Computed values

TaNbSiC3 in P3m1 was studied in DFT-r2SCAN (remark: without LO-TO splitting), where its top zone-centre optical mode equals 731 cm⁻¹.

Within HSEsol, Sc3MgGa2 in P4/mmm (same cell size and shape as Sc3ZnGa2) is found to have a density of states within about 0.2 eV of the Fermi energy of 0.386 states/eV per atom.

Within vdW-DF3-opt2, LiSbS in P21/m is found to have a bulk modulus B0 of 31 GPa.

LaYCo in Immm was studied in DFT (LDA) (remark: doubtful: the average over energy may be far from the value at the Fermi level itself, and can even change the other way), where its density of states within about 0.2 eV of the Fermi energy equals 0.949 states/eV per atom.

Within DFT-r2SCAN, Al4P3As in P-4m2 (biaxially strained by +1% in the (001) plane) (remark: without LO-TO splitting) is found to have a top zone-centre optical mode of 461 cm⁻¹.

CdCN2 in R-3m (-1% biaxial strain in the (0001) plane) was studied in DFT-r2SCAN, where its energy relative to the unstrained structure equals 1.120 meV atom⁻¹ and its mean in-plane stress σ∥ (positive = tensile) equals -1.382 GPa.

CuGePS in R3m (applied [1-100]–[11-20] shear of +2.25%) was studied in DFT-HSE06 (remark: without LO-TO splitting), where its top zone-centre optical mode equals 426 cm⁻¹.

CoRuAu2 in I-4m2 was studied in DFT-PBEsol, where its V/N equals 14.6 Å3/atom.

Within DFT-PBEsol, Cu3N in P6322 (on the lattice of Ni3N) (remark: without LO-TO splitting) is found to have a top zone-centre optical mode of 633 cm⁻¹. As measured, Cu3N (cubic anti-ReO3, Pm-3m) has a highest zone-centre phonon of 629.1 cm⁻¹ (film, FTIR reflectivity and transmissivity).

Within r²SCAN+rVV10, NbIr2Al in Fm-3m is found to have an E_form of -0.59 eV/atom.

BaFeRhP2 in I-4m2 was studied in DFT (LDA), where its density of states within about 0.2 eV of the Fermi energy equals 0.454 states/eV per atom.

Within DFT-PBEsol, KBiTi2O6 in P4mm is found to have a wavenumber of the lowest-lying optical phonon at the Brillouin zone centre (negative if imaginary) of 65.15 cm⁻¹.

Within PET-OMAD-S (machine-learned potential), ZnVN2 in R-3m is found to have an elastic stiffness constant C44 of 29.18 GPa, an isotropic Poisson ratio (VRH) of 0.362, a polycrystalline longitudinal sound velocity of 7.195 km/s, a shear sound speed (polycrystalline) of 3.344 km/s and a θD from the mean sound velocity of 537.1 K.

La2O2BrI in P4mm was studied in rev-vdW-DF2, where its wavenumber of the lowest-lying optical phonon at the Brillouin zone centre (negative if imaginary) equals 74.64 cm⁻¹, its lattice thermal conductivity (κxx + κyy + κzz)/3 at 300 K equals 4.764 W/mK, its 300 K lattice thermal conductivity (LTC) transverse to the c axis equals 6.438 W/mK, its c-axis component of the lattice thermal conductivity tensor at 300 K equals 1.417 W/mK and its κl,avg (300 K, no isotope scattering) equals 4.784 W/mK.

Within DFT-r2SCAN, Mn2InGa in P4/mmm is found to have an E_form of -0.08 eV/atom.

Li2CdPbBr6 in R3 was studied in DFT-PBEsol, where its hole effective mass (harmonic mean over directions) equals 1.275 m₀, its Hill-averaged shear modulus GH equals 9.80 GPa, its aggregate Young's modulus Y (VRH) equals 26.00 GPa, its elastic stiffness constant C11 equals 39.04 GPa and its elastic stiffness constant C12 equals 19.98 GPa.